DFT results

When Sr3CaB8O16 (P-1, triclinic) is calculated with DFT (r2SCAN), the calculated VBM–CBM gap is 6.3 eV.
We ran r2SCAN+U on Co(VO)2(PO4)2·4H2O (I4/m, tetragonal) and found that its calculated VBM–CBM gap is 2.4 eV.
We ran DFT-PBE on Tb2O2Se (P-3m1, trigonal) (remark: 4f levels left out) and found that its calculated VBM–CBM gap is 2.1 eV.
We ran hybrid DFT (HSE06) on PtBr4 (P2_1/c, monoclinic) and found that its calculated VBM–CBM gap is 2.0 eV.
We ran DFT (r2SCAN) on KLaGeSe4 (P21) and found that its calculated VBM–CBM gap is 2.1 eV.
We ran r2SCANh on Li5CuSe3 (P3m1) and found that its calculated VBM–CBM gap is 2.6 eV.
We ran rev-vdW-DF2 on Pb3GeTe4 (R-3m) and found that its calculated VBM–CBM gap is 0.7 eV.
We ran hybrid DFT (HSE06) on CsPtAs3 (Cmcm, orthorhombic) and found that its calculated VBM–CBM gap is 0.0 eV.
We ran DD-r2SCANH with spin-orbit coupling on Lu2CuSe3Cl (P3m1) and found that its calculated VBM–CBM gap is 1.5 eV.
When NiPtSi (P4/nmm) is calculated with DFT (r2SCAN), the calculated VBM–CBM gap is 0.0 eV. Experiment gives NiPtSi (P-62m) a band gap of 0 eV (metallic, no gap).
When Cs2NaIrF6 (R-3m, rhombohedral) is calculated with hybrid DFT (HSE06), the calculated VBM–CBM gap is 4.8 eV.
When LiMgSb (P6_3mc, hexagonal) is calculated with r2SCANh, the calculated VBM–CBM gap is 1.9 eV.